{"compound": "TiIn3O6", "space_group": "R3", "method": "DFT (r2SCAN)", "remark": "doubtful: it includes the strain energy of another functional's geometry", "E_f [eV per atom]": -2.10}
{"compound": "Pb", "system": "(0001) slab, thickness ≈ 15 Å, Sb substituted for the outermost Pb", "method": "DFT (r2SCAN)", "work function [eV]": 4.61}
{"compound": "beta-Ge₃N₄", "space_group": "P6₃/m", "system": "(0001) facet, 6.2 Å thick", "method": "HSE06@PBE", "theoretical Eg [eV]": 2.11}
{"compound": "RbSr₃AsSe₂", "space_group": "P4/mmm", "system": "tin substituting for arsenic (SnAs), sublattice concentration 1/4", "method": "DFT (PBEsol)", "substitution energy [eV]": 1.57}
{"compound": "δ′-LiAl₃", "system": "(111) facet, 20.9 Å thick", "method": "DFT (PBE)", "work function [eV]": 3.95}
{"compound": "TlCl", "space_group": "Fm3̄m", "method": "DFT (PBE)", "volume [Å³ per atom]": 34.8, "measured": "TlCl (Pm-3m): volume = 29.68 Å³/atom (diffraction)"}
{"compound": "BiSbSe₂Te", "space_group": "P2/m", "system": "isolated sheet, 1 ML", "method": "PBE+D3(BJ)", "E_vac − E_CBM [eV]": 4.67}
{"compound": "GeSe", "system": "sheet", "method": "HSE03", "ionization potential (IP) [eV]": 4.75}
{"compound": "TiIrO₄", "space_group": "Cmmm", "method": "vdW-DF", "near-Fermi-level density of states (DOS, window half-width ≈ 0.4 eV) [states/eV per atom]": 0.370}
{"compound": "Zn₂SeTe", "space_group": "R3m", "system": "(112̄0) facet, 8.3 Å thick", "method": "PW91", "E_vac − E_CBM [eV]": 3.67}
{"compound": "HfZrO₄", "space_group": "C2/m", "system": "neutral zirconium vacancy (VZr), vs. pure elements, 36 atoms/cell", "method": "MACE-MPA-0 (machine-learned potential)", "energy of formation [eV]": 14.41}
{"compound": "NaLiTiMoO₆", "space_group": "R3", "method": "PET-MAD-S 1.6+D3(BJ) (machine-learned potential)", "G_VRH [GPa]": 36.69, "Young's modulus (Voigt–Reuss–Hill average) [GPa]": 98.02, "second-order elastic constant C11 [GPa]": 187.9, "second-order elastic constant C12 [GPa]": 62.49, "second-order elastic constant C13 [GPa]": 49.95, "second-order elastic constant C33 [GPa]": 194.7}